* Ti3VB4 (Pm): PET-MAD-S 1.6 (machine-learned potential) volume per atom 10.2 Å³ per atom
* RuNbO4 (Cmmm), -1% biaxial strain in the (001) plane: SevenNet-0 (machine-learned potential) volume per atom 11.5 Å³ per atom
* Si2SnGe (P31m), under biaxial strain of -1% in the (0001) plane: DFT-r2SCAN volume per atom 23.7 Å³ per atom
* PdIn (Pm-3m), at 5 GPa: DFT-PBE volume per atom 17.4 Å³ per atom
* Si3C2Ge (I-4m2), uniaxial strain ∥ [110]: +0.8%: PET-OMAD-S (machine-learned potential) volume per atom 13.2 Å³ per atom
* cubic aluminium phosphide, under biaxial strain of +2.25% in the (001) plane: PET-OMAD-S (machine-learned potential) volume per atom 20.9 Å³ per atom
* FeCoNi (P3m1): DFT-PBEsol volume per atom 10.6 Å³ per atom
* Li2ClI (R-3m): MACE-MPA-0 (machine-learned potential) volume per atom 22.5 Å³ per atom
* magnesium zirconate (P4mm): PBE+D3(BJ) volume per atom 14.3 Å³ per atom
* silver sulphide (P2_12_12_1): MACE-MPA-0+D3(BJ) (machine-learned potential) volume per atom 18.0 Å³ per atom [experiment: Ag2S (P21/c): volume 18.90 Å³/atom (diffraction)]
* Cd6S4SeTe (P3m1): DFT-PBE volume per atom 27.8 Å³ per atom
* tungsten (P6_3/mmc): DFT-PBE volume per atom 16.6 Å³ per atom [experiment: W (Im-3m): volume 15.85 Å³/atom (298 K, diffraction)]
* MnTi2SnO6 (R3): PET-OMat-S (machine-learned potential) volume per atom 11.9 Å³ per atom
* CdAgPO4 (Cmcm): DFT-PBEsol volume per atom 12.4 Å³ per atom
* HfSi3C2Ge2 (P3m1): MACE-MPA-0 (machine-learned potential) volume per atom 15.1 Å³ per atom
* epsilon-FeSi (P213), +0.8% uniaxial strain along [001]: CHGNet 0.3.0 (machine-learned potential) volume per atom 11.0 Å³ per atom
* TiO2 (Fd-3m), -1.5% biaxial strain in the (110) plane: PET-OMAD-S (machine-learned potential) volume per atom 23.8 Å³ per atom [experiment: unstrained TiO2 (P42/mnm): volume 10.38 Å³/atom (diffraction)]
* delafossite YCuO2 (R-3m): DFT-PBE volume per atom 15.6 Å³ per atom
* Si5Ge4Sn (R3m), at 2 GPa: DFT-PBEsol volume per atom 21.8 Å³ per atom
* NiAs-type platinum monobismuthide (P6_3/mmc), at 4.5 GPa: DFT-PBEsol volume per atom 21.9 Å³ per atom [experiment: PtBi (P63/mmc) at ambient pressure: volume 22.13 Å³/atom (diffraction)]
* CoFe (P-6m2): DFT-r2SCAN volume per atom 10.0 Å³ per atom [experiment: CoFe (Pm-3m): volume 11.66 Å³/atom (diffraction)]
* W2MoCrC4 (Pmm2), Pmm2 ordered phase, 22% dissimilar pairs: DFT-PBEsol volume per atom 9.8 Å³ per atom
* Ga2TeSe (P-3m1): PET-OMAD-S+D3(BJ) (machine-learned potential) volume per atom 25.4 Å³ per atom
* NaLa2FeO6 (R-3): DFT (LDA) volume per atom 11.7 Å³ per atom
* Ag2PbTiO4 (P-3m1), at 4 GPa: DFT (LDA) volume per atom 13.5 Å³ per atom
* hcp aluminum: r2SCAN+rVV10 volume per atom 15.9 Å³ per atom [experiment: Al (Fm-3m): volume 16.41 Å³/atom (diffraction)]
* hafnium titanate (Pmn2_1): DFT-PBE volume per atom 18.9 Å³ per atom
* La2PbHfO6 (P4/mmm): DFT-PBEsol volume per atom 15.1 Å³ per atom
* HgZnS2 (P3m1), under biaxial strain of +2% in the (11-20) plane: Stillinger-Weber (force field) volume per atom 22.8 Å³ per atom
* Al2WMo (C2/m), under biaxial strain of +2% in the (001) plane: DFT-r2SCAN volume per atom 15.6 Å³ per atom
* TlGaPAs (Ima2): DFT-PBEsol volume per atom 24.8 Å³ per atom
* Ti2CO6 (C222): PET-OMAD-S (machine-learned potential) volume per atom 15.0 Å³ per atom